compound & space group & case & method & result & measured \\
\hline
MgSb2O6 (magnesium antimonate) & P-31m & - & HSE06 & calculated bandgap energy 4.23 eV & MgSb2O6 (P42/mnm): band gap = 4.05 eV (powder, UV-vis diffuse reflectance) \\
NiVF8 & P2/c & - & r2SCAN+U & maximum on-site magnetic moment 0.95 Bohr magnetons; magnetisation μ0M 0.00 T; E(lowest non-FM order) − E(FM) -7 meV per magnetic atom & - \\
SrEuCl2F2 & P4/nmm & - & r2SCAN & maximum on-site magnetic moment 6.77 Bohr magnetons; magnetisation μ0M 0.69 T; E(lowest non-FM order) − E(FM) 0.0 meV per magnetic atom & - \\
AlAg2TlS4 & I-4 & - & r2SCAN+rVV10 & cell volume per atom 23.0 Å³ per atom & - \\
MnCeGe & P4/nmm & - & r2SCAN & magnetic moment per atom 0.00 μ_B/atom & - \\
TiNiIn2 & Cmcm & - & r2SCAN & shear modulus of elasticity 37 GPa; Young's modulus of elasticity 100 GPa & - \\
Al2Mg2SrN4 & Cm & - & the RPA on formation and cohesion (on PBEsol's orbitals) & random-phase-approximation (RPA) formation energy -1.19 eV/atom; RPA cohesive energy 4.52 eV/atom & - \\
KNbWO6 & Imma & - & r2SCAN & magnetic moment per atom 0.00 μ_B/atom & - \\
Hf6PtAl2 & P-62m & - & r2SCAN & magnetic moment per atom 0.00 μ_B/atom & - \\
Ni3Ce2Si5 & Ibam & - & r2SCAN & magnetic moment per atom 0.00 μ_B/atom & - \\
CaCN2 (calcium carbodiimide) & R-3m & - & PBE & cell volume per atom 14.8 Å³ per atom & volume = 14.54 Å³/atom (diffraction) \\
Mg4Li6O7 & R-3m & - & r2SCAN & shear modulus of elasticity 99.5 GPa & - \\
AgVO3 (silver vanadium trioxide) & I41md & - & r2SCAN+rVV10 & formation enthalpy -1.80 eV/atom & - \\
Cr2CCl2 & P-3m1 & - & r2SCAN+rVV10 & formation enthalpy -0.88 eV/atom & - \\
Mn(SeO3)2 (manganese(IV) selenite) & Pa-3 & - & r2SCAN & maximum on-site magnetic moment 2.47 Bohr magnetons; magnetisation μ0M 0.00 T; E(lowest non-FM order) − E(FM) -10 meV per magnetic atom & - \\
Tl3Sb2Br9 & P321 & - & PBE & magnetic moment per atom 0.00 μ_B/atom & - \\
BiSr3NaO6 & R-3c & - & r2SCAN & cell volume per atom 15.3 Å³ per atom & - \\
V2Nb4K4O17 & P-3m1 & - & r2SCAN+rVV10 & bulk modulus B 76 GPa & - \\
Hf7Ni6Sn7 & Amm2 & - & PBE & cell volume per atom 19.5 Å³ per atom & - \\
Cs5S2Cl & Pna21 & - & r2SCAN+rVV10 & volumetric mass density 4.00 g cm⁻³; atomization energy per atom 2.93 eV/atom & - \\
(100)-oriented PbY3 surface & Pm-3m & - & r2SCAN & surface formation energy 0.93 J/m^2 & - \\
GeAsH3Br4 & P21 & - & r2SCAN+D4 & formation enthalpy -0.28 eV/atom & - \\
Gd3TlN & Pm-3m & - & r2SCAN & bulk modulus B 87 GPa & - \\
HfTiF8 & C2/c & - & HSE06 & calculated bandgap energy 6.28 eV & - \\
B4H4S6 & P1 & - & r2SCAN+D4 & formation enthalpy -0.25 eV/atom & - \\
LaRhGe & P213 & - & r2SCAN & volumetric mass density 7.66 g cm⁻³; formation energy with respect to competing phases 24 meV atom⁻¹; atomization energy per atom 5.38 eV/atom; Fermi-level density of states 0.29 per eV per atom & - \\
HfOsAs & Pnma & - & r2SCAN & formation enthalpy -0.62 eV/atom & - \\
BiTeI (bismuth telluride iodide) & P3m1 & - & HSE06+D3 & calculated smallest direct band-gap energy Eg,dir 1.56 eV; volumetric mass density 7.21 g cm⁻³; formation energy with respect to competing phases -21 meV atom⁻¹ & density = 6.91 g/cm³ (experimental density); BiTeI (P-3m1): band gap = 0.38 eV \\
Ga2Zn2La & I4/mmm & compare: mixture & LDA & volume in the local-density approximation 18.28 Å³ per atom; E_f (LDA) -0.550 eV/atom & - \\
Li2BaMg2Ge2 & R-3m & - & r2SCAN & volumetric mass density 3.59 g cm⁻³; formation energy with respect to competing phases -15 meV atom⁻¹; atomization energy per atom 2.85 eV/atom; Fermi-level density of states 0.05 per eV per atom & - \\
L21 AlNi2Sc & - & - & PBE & volumetric mass density 5.65 g cm⁻³; formation energy with respect to competing phases -12 meV atom⁻¹; atomization energy per atom 4.90 eV/atom; Fermi-level density of states 0.58 per eV per atom & - \\
Pt9Nd8Sb7 & F-43m & - & r2SCAN & formation enthalpy -1.21 eV/atom & - \\